Calculated properties

A (010) slab of orthorhombic SrNi2ZnF8 [Cmmm] (10.5 Å film) was studied in HSEsol, where its largest on-site spin moment equals 1.797 Bohr magnetons. A (11-20) slab of hexagonal Na2TaVSe4 [P-6m2] (3.5 Å film) was studied in PBEsol+SOC, where its largest on-site spin moment equals 1.976 Bohr magnetons and its maximum absolute local orbital moment equals 0.013 Bohr magnetons. Within GAM, trigonal CsInVCl6 [P312] (remark: not the ground state) is found to have a largest on-site spin moment of 2.670 Bohr magnetons. Within PBEsol, InFeB2O6 [R-3] (remark: not the ground state) is found to have a largest on-site spin moment of 3.975 Bohr magnetons. Within TM, a 2D sheet of orthorhombic vanadium oxydibromide (VOBr2) [Immm] (1 layer) is found to have a largest on-site spin moment of 1.031 Bohr magnetons. Within LDA, monoclinic copper(II) tetracyanoborate (CuB2C8N8) [C2/m] is found to have a largest on-site spin moment of 0.659 Bohr magnetons. Within EV93, a S dopant on a N site (SN) in KDP-type H6AsNO4 (1 in 4) (remark: doubtful: the cell's symmetry or starting geometry may have kept it from a lower structure) is found to have a largest on-site spin moment of 0.001 Bohr magnetons. BiCrO3 [Pnma] was studied in r2SCAN+rVV10 (remark: not the ground state), where its largest on-site spin moment equals 2.559 Bohr magnetons. When BiCrO3 (C2/c) is measured, the ordered moment is 2.55 μB (for Cr, by neutron diffraction). Within HSE06, MnAsSeS3 [P-1] is found to have a largest on-site spin moment of 3.304 Bohr magnetons. Within TM, orthorhombic ZnVO3 [Cmcm] is found to have a largest on-site spin moment of 0.990 Bohr magnetons. Within LDA, a vanadium dopant on a Cu site in 3R-LaCuO2 (1 in 8) (remark: doubtful: differences from other cells or methods may come from unequal k-meshes, smearings or other settings) is found to have a largest on-site spin moment of 2.137 Bohr magnetons. Within r2SCAN+rVV10, tetragonal ErScP2O8 [I-4m2] is found to have a largest on-site spin moment of 2.906 Bohr magnetons.